Simulation summary

Formula  Space group  Functional  Result  lab value
rhombohedral cadmium aluminum selenide  R-3m  HSE06  calculated lowest direct bandgap 1.48 eV  CdAl2Se4 (I-4): band gap = 3.08 eV (13 K, optical energy gap)
monoclinic ReCaN3  C2/c  HSE06  calculated lowest direct bandgap 2.96 eV  -
tetragonal TaLiRb2O4  I-4  HSE06  calculated lowest direct bandgap 5.76 eV  -
trigonal WK4O4Te  P3m1  HSE06  calculated lowest direct bandgap 3.07 eV  -
orthorhombic LiNaSe  Pnma  HSE06  calculated lowest direct bandgap 3.49 eV; ρ 3.09 g/cm^3; energy relative to competing phases -7 meV/atom  -
monoclinic carborundum  Cm  PBE  calculated lowest direct bandgap 1.36 eV  SiC (cubic, F-43m): smallest direct gap = 6.0 eV (300 K)
Ag3F8  P-1  HSE06  calculated lowest direct bandgap 2.54 eV; ρ 4.61 g/cm^3  -
rhombohedral TlAu3Cs2As2  R-3m  HSE06  calculated lowest direct bandgap 1.43 eV  -
monoclinic potassium bisulfide  P21/m  HSE06  calculated lowest direct bandgap 4.44 eV  -
GaSbO4  Cmmm  r2SCAN  calculated lowest direct bandgap 1.93 eV  -
cubic PbRaSe2  Fm-3m  HSE06  calculated lowest direct bandgap 1.76 eV  -
tetragonal Zn2SiSe4  I-42m  HSE06  calculated lowest direct bandgap 3.21 eV; ρ 4.62 g/cm^3; energy relative to competing phases 22 meV/atom  -